Computed values

* Rb2AgNbO4 (I-42m): PBEsol calculated smallest direct gap 2.042 eV
* Ruddlesden-Popper barium orthostannate: r2SCAN (remark: without LO-TO splitting) highest zone-center phonon 605 cm⁻¹
* MoAl3 (P4/mmm, No. 123): LDA volume 15.2 Å³ per atom; vs experiment: MoAl3 (Cm): volume = 15.11 Å³/atom (diffraction)
* ZnGaSbTe (R3m, No. 160): PET-MAD-S 1.6 (machine-learned potential) (remark: without LO-TO splitting) highest zone-center phonon 218 cm⁻¹
* MgCu2GeTe2Se2 (Fmm2, No. 42): r2SCAN formation energy -0.44 eV per atom
* Mg5ZnO6 (P-6m2), at 8 GPa: PET-OMat-S (machine-learned potential) volume 10.8 Å³ per atom
* SrRuP (P4/nmm), -2.4% biaxial strain in the (001) plane, other dimensions held: r2SCAN (remark: without LO-TO splitting) highest zone-center phonon 383 cm⁻¹
* In3AlO6 (R3, No. 146): HSE12s+SOC volume 11.3 Å³ per atom
* Ba2MgS2Br2 (I4/mmm): PBEsol formation energy -2.05 eV per atom
* Ag5Pd (R32): PBEsol volume 16.3 Å³ per atom
* Sc3Ir2Cu (P4/mmm, No. 123): PET-OMAD-S (machine-learned potential) (remark: without LO-TO splitting) highest zone-center phonon 299 cm⁻¹
* Ag2Pt5Cu (I4/mmm, No. 139): HSE06 calculated band gap 0.00 eV
* aluminum niobate (I-4m2, No. 119), +2% biaxial strain in the (001) plane, other dimensions held: SCAN energy relative to the unstrained cell 12.71 meV/atom, mean in-plane stress, positive in tension 8.990 GPa
* TiRuFeGe (F-43m, No. 216), -1.5% uniaxial strain along [001]: HSE06 calculated band gap 1.24 eV
* Mn2PtGe (P4/mmm, No. 123): r2SCAN+rVV10 magnetic moment 1.95 μB per atom
* InSbTe4 (C2/m, No. 12): SevenNet-l3i5 (machine-learned potential) formation energy -0.13 eV per atom
* GeCO2Cl (C2/m), on the lattice of PbCO2Cl: HSE06 calculated band gap 3.43 eV
* TiMo2Se6 (P3m1, No. 156), -1% biaxial strain in the (0001) plane: rVV10 (remark: without LO-TO splitting) highest zone-center phonon 324 cm⁻¹
* WAuSe4 (P2/m): LDA density of states within about 0.4 eV of the Fermi level 0.444 states/eV per atom
* PdSnSb2 (Cmmm, No. 65): PET-OMat-S (machine-learned potential) volume 25.3 Å³ per atom
* Ta2NbN3 (Ima2, No. 46): PBEsol+DMFT largest lasting moment of a d shell in the paramagnet 0.052 μB, largest instantaneous moment of a d shell 1.573 μB, mass enhancement of the quasiparticles 1.023
* SnPb3C2Ge2 (Pmm2, No. 25), -0.8% biaxial strain in the (001) plane: LDA density of states within about 0.2 eV of the Fermi level 0.262 states/eV per atom
* TaMo3 (P2/m, No. 10): SCAN density of states within about 0.2 eV of the Fermi level 0.426 states/eV per atom, mean Fermi velocity 7.539 10⁵ m/s
* BeInAlSe4 (I-4, No. 82): r2SCAN+D3(BJ)-ATM calculated band gap 2.16 eV
* Zr2Ti3VO2 (Imm2): r2SCAN longest distance from Zr to its first shell of neighbours 2.316 Å
* rock-salt BaO (Fm-3m), +1% biaxial strain in the (110) plane: r2SCAN lowest optical phonon at the zone centre (negative if imaginary) 78.42 cm⁻¹
* Ti3Cr2Si2C7 (R3m), on the lattice of Ti3Mo2Si2C7: HISS magnetic moment 0.29 μB per atom
* TiNb2CN2 (I4/mmm, No. 139): PET-MAD-S 1.6 (machine-learned potential) formation energy -1.24 eV per atom
* CdP2 (Pna21), -1% uniaxial strain along [010]: r2SCAN volume 23.3 Å³ per atom; vs experiment: unstrained CdP2 (Pna21): volume = 23.07 Å³/atom (diffraction)
* SnGe (C2/m, No. 12): PBEsol phonon-limited resistivity at 300 K 13.5 μΩ cm
* K3Na6As2P (Immm), +1.5% biaxial strain in the (010) plane: PBEsol+D3 calculated band gap 0.51 eV
* YSc2In3N6 (P3m1, No. 156): r2SCAN+rVV10 electron effective mass 0.56 electron masses